## hexagonal ThNi₂Al₃ (space group P6/mmm), (11-20) surface plane, spin-restricted
DFT-r2SCAN results
electron work function: 4.1 eV

## orthorhombic Cs₂MoOCl₅ (space group Cmcm)
r2SCAN+U+rVV10 results
computed minimum vertical gap between the valence and conduction bands: 2.70 eV

## orthorhombic SrCu₃ (space group Cmcm)
DFT-r2SCAN results
volume per atom: 19 Å³ per atom

## tetragonal SiS₂
the RPA on formation and cohesion (on r2SCAN's orbitals) results
compound formation energy from RPA total energies: -0.77 eV atom⁻¹
atomisation energy per atom within the random phase approximation (RPA): 4.08 eV atom⁻¹
experiment: SiS2 (Ibam): formation enthalpy -0.88 eV/atom (298 K, thermochemical tables), cohesive energy 4.21 eV per atom (heats of formation)

## trigonal Cu₃FeGaRh₃O₉ (space group P3m1)
r2SCAN+U results
bulk modulus B: 188 GPa

## tetragonal InTi₃N₃ (space group P4/nmm)
DFT-r2SCAN results
formation energy: -1.6 eV atom⁻¹

## orthorhombic Ag₂WO₄ (space group Pnnm)
DFT-HSE06 results
volume per atom: 14 Å³ per atom

## tetragonal TaRhCu (space group I4mm), (110) surface plane
DFT-r2SCAN results
surface energy: 1.9 J/m^2

## tetragonal YTh₂O₂Se₃ (space group I4/mmm)
DFT-r2SCAN results
volume per atom: 22 Å³ per atom

## GaHf2O4 (space group P-1)
DFT-r2SCAN results
net spin moment: 0.0 μB/atom

## monoclinic MnZrGeN₃ (space group C2)
DFT-r2SCAN results
formation energy: -0.9 eV atom⁻¹

## rhombohedral Ti₄CN₃ (space group R-3m)
DFT-r2SCAN results
formation energy: -1.7 eV atom⁻¹

## orthorhombic CuGa₂Si₂ (space group Cmcm)
DFT-r2SCAN results
volumetric mass density: 4.77 g/cm3
cohesive energy: 3.77 eV atom⁻¹
N(E_F): 0.239 per eV per atom

## rhombohedral MgZr₂CN₂ (space group R3m), (01-18) surface plane
DFT-r2SCAN results
surface energy: 1.6 J/m^2

## Sc2Si3 (space group Pmmn), no spin
r2SCAN+rVV10 results
volume per atom: 17 Å³ per atom

## NiFe2SiO6 (space group C2/m)
DFT-HSE06 results
largest atom-resolved magnetic moment: 4.01 μB
magnetisation μ_0M: 0.00 T
energetic preference for ferromagnetism over the lowest-lying alternative ordering: -103 meV per magnetic atom

## AuCu3-type LaSn₃
DFT-r2SCAN results
volume per atom: 28 Å³ per atom
experiment: volume 27.17 Å³/atom (diffraction)

## tetragonal HoCr₂Si₂ (space group I4/mmm)
DFT-r2SCAN results
remark: 4f moments left out
net spin moment: 0.0 μB/atom

## cubic ordered InAs₀.₇₅P₀.₂₅ (space group P-43m)
r2SCAN+rVV10 results
net spin moment: 0.0 μB/atom

## monoclinic SnGeSeS (space group P2₁/m)
r2SCAN+rVV10 results
net spin moment: 0.0 μB/atom

## orthorhombic Mo₇B₂ (space group Pmmm)
DFT-r2SCAN results
net spin moment: 0.0 μB/atom

## monoclinic NaCuNi₃O₈ (space group P2₁/m)
r2SCAN+U results
net spin moment: 0.0 μB/atom

## Co3O4 (space group Fd-3m)
r2SCAN+U results
computed electronic band gap: 2.4 eV

## monoclinic K₃SrF₅ (space group P2₁/m)
DFT-r2SCAN results
net spin moment: 0.0 μB/atom